Within DFT-PBE, rock salt MgS (biaxially strained by +1% in the (001) plane) is found to have a mh* (harmonic average over directions) of 0.522 m_0.
ordered Ti0.5Zr0.5S2 (space group No. 164) (biaxially strained by -1.2% in the (0001) plane) was studied in DFT (LDA) (remark: doubtful: the gap is so narrow that the bands may be crossed or inverted), where its calculated Eg (direct) equals 0.373 eV.
Within DFT-PBE, a sheet of HfNbS4 (+1.2% uniaxial strain along a shortest lattice vector) is found to have a WF of 5.41 eV.
Cr3Ir intermetallic (space group No. 223) was studied in DFT-PBE (remark: doubtful), where its lowest zone-center optical phonon frequency (negative if imaginary) equals 94.79 cm⁻¹.
NaHZnSiO4 (space group P212121) (+1.5% biaxial strain in the (100) plane) was studied in HSE06@PBE (remark: doubtful: the k-points may have missed a band edge, or a crossing of bands), where its calculated bandgap energy equals 5.39 eV.
Within PET-MAD-S 1.6 (machine-learned potential), ordered Sc0.5Ga0.25Al0.25N (space group No. 44) is found to have a mean atomic volume of 10.2 Å3/atom.
CuCoSe2 (space group P3m1) was studied in PET-OMat-S (machine-learned potential) (remark: not the ground state), where its lowest zone-center optical phonon frequency (negative if imaginary) equals 46.06 cm⁻¹.
Within DFT-PBEsol, chromium nitride (CrN) (space group No. 225) (constrained to the NbN lattice) is found to have a near-Fermi-level density of states (DOS, window half-width ≈ 0.2 eV) of 0.873 states/eV per atom, a spin polarization near the Fermi level of 79.32 % and a largest local magnetic moment (spin contribution) of 2.667 Bohr magnetons. Measurements on unstrained CrN (Fm-3m) find an ordered moment of 2.4 μB (for Cr, in the orthorhombic phase below the Néel point, by neutron diffraction).
Within DFT-PBEsol, hafnium niobium chromium carbide (Hf2NbCr2C5) (space group No. 160) (ferromagnetic configuration) is found to have a net spin moment of 0.25 μB per atom.
Within PBE+D3(BJ), VSnS2Se2 (space group P3m1) is found to have a lattice constant a of 3.533 Å, a c of 11.79 Å, a calculated density of 5.103 g/cc, an avg. NN distance rNN of 2.534 Å, a shortest Sn–neighbor distance in the first coordination shell of 2.545 Å and a distance from Sn to its farthest first-shell neighbor of 2.547 Å.
Within DFT-PBEsol, Zn2SSe (space group P3m1) is found to have a formation energy of -0.72 eV/atom.
scheelite SrWO4 (space group I41/a) (at 7.5 GPa) was studied in DFT-PBEsol, where its lattice constant a equals 5.283 Å, its c equals 11.38 Å, its calculated density equals 7.017 g/cc, its avg. NN distance rNN equals 1.896 Å, its shortest O–neighbor distance in the first coordination shell equals 1.780 Å and its distance from O to its farthest first-shell neighbor equals 1.780 Å. As measured, SrWO4 (scheelite, I41/a) at ambient pressure has a = 5.416, c = 11.95 Å. As measured, SrWO4 (tetragonal, I41/a) at ambient pressure has a density of 6.372 g/cm³ (X-ray).
Within DFT-PBEsol, inverse Heusler Mn2RuSi (remark: doubtful) is found to have a near-Fermi-level density of states (DOS, window half-width ≈ 0.2 eV) of 0.308 states/eV per atom, a mean Fermi speed of 2.392 10⁵ m/s, a spin polarization near the Fermi level of 79.09 % and a largest local magnetic moment (spin contribution) of 2.465 Bohr magnetons.
Within PBE+D3(BJ), vanadium hafnium tantalum sulfide (VHfTaS6) (space group No. 156) is found to have a near-Fermi-level density of states (DOS, window half-width ≈ 0.2 eV) of 0.351 states/eV per atom, a spin polarization near the Fermi level of 37.47 % and a largest local magnetic moment (spin contribution) of 1.094 Bohr magnetons.
Within DFT-PBE, Ni3Cu3Sn2 intermetallic (space group No. 166) (at 5 GPa) is found to have a lattice constant a of 4.204 Å, a c of 20.85 Å, a calculated density of 9.430 g/cc, an avg. NN distance rNN of 2.564 Å, a shortest Sn–neighbor distance in the first coordination shell of 2.558 Å and a distance from Sn to its farthest first-shell neighbor of 3.016 Å.
Within DFT-PBEsol, wurtzite AlSb (remark: doubtful) is found to have an average high-frequency dielectric constant of 11.67. As measured, AlSb (cubic, F-43m) has an electronic permittivity of 10.24.
Within PET-OMAD-S (machine-learned potential), AgCuAl3 (space group Cm) (+2.4% uniaxial strain along [100]) is found to have a mean atomic volume of 15.1 Å3/atom.
Within HSE06@PBE, zinc aluminum selenide (ZnAl2Se4) (space group No. 82) (-3% [001] uniaxial strain, lateral dimensions fixed) is found to have a calculated Eg (direct) of 3.095 eV. As measured, ZnAl2Se4 (I-4) has a band gap of 3.52 eV (at 13 K, by optical spectroscopy, on a single crystal).
corundum-type In2O3 was studied in DFT-PBEsol, where its lattice constant a equals 5.507 Å, its c equals 14.52 Å, its calculated density equals 7.254 g/cc, its avg. NN distance rNN equals 2.129 Å, its shortest In–neighbor distance in the first coordination shell equals 2.129 Å and its distance from In to its farthest first-shell neighbor equals 2.255 Å. When it is measured, a = 5.487, c = 14.51 Å (α, corundum) and the density is 7.31 g/cm³ (rhombohedral).
Within GLLB-SC, lithium antimonide (Li3Sb) (space group No. 225) (+2.4% equibiaxial strain in (111), other strain components zero) is found to have an effective mass of electrons of 0.35 m_0.
Within PET-OMat-S (machine-learned potential), rubidium thallium scandium chloride (Rb2TlScCl6) (space group No. 225) is found to have a mean atomic volume of 34.4 Å3/atom.
BaGd intermetallic (space group No. 221) (+2% equibiaxial strain in (001), other strain components zero) was studied in DFT-PBE (remark: doubtful), where its near-Fermi-level density of states (DOS, window half-width ≈ 0.2 eV) equals 2.564 states/eV per atom and its spin polarization near the Fermi level equals -36.84 %.
Within DFT (LDA), Hf4AlGeC2 (space group No. 187) is found to have a near-Fermi-level density of states (DOS, window half-width ≈ 0.2 eV) of 0.356 states/eV per atom.
hafnium nitride (Hf2N) (space group No. 136) (biaxially strained by -1.2% in the (110) plane) was studied in DFT-PBEsol, where its mean atomic volume equals 14.8 Å3/atom.